Task: estimate the GGA-PBEsol result for ZrVSiGe [Pmm2].
Answer: heat of formation -0.4 eV/atom

In the lab, NaAsSe2 (Pc) shows a volume of 25.47 Å³/atom (100 K, diffraction).
Task: estimate the PET-OMAD-S (machine-learned potential) result for NaAsSe2 [Cm].
Answer: V/N 24 Å³ per atom

Task: estimate the GGA-PBEsol result for NaAgTe [P4/nmm].
Answer: elastic stiffness constant C33 49.53 GPa, elastic stiffness constant C44 11.24 GPa and ω_max(Γ) of the simulation cell 146.2 cm⁻¹

Q: What does PBE+rVV10L+U give for an atomically thin sheet of MnBi2Te4 (bilayer, parallel stacking, Te over Bi)?
A: The maximum local spin moment is 4.492 Bohr magnetons.